Calculated properties

TiSn3S4Se4 in C2/m, +3% biaxial strain in the (010) plane | r²SCAN | volume 25.6 Å³ per atom
Al7N2P3As2 in Cm | GGA-PBEsol | volume 17.5 Å³ per atom
double perovskite Cs2AgInBr6 in Fm-3m | GGA-PBE | calculated band gap 0.22 eV [experimental value: optical gap = 2.36 eV (powder, diffuse reflectance)]
HfZrSi2O8 in I-4m2, -1.2% uniaxial strain along [100] | GGA-PBE | softest optical mode frequency at q = 0 (negative if unstable) 134.9 cm^-1 | average high-frequency dielectric constant 4.047 | n_∞ (orientational average) 2.012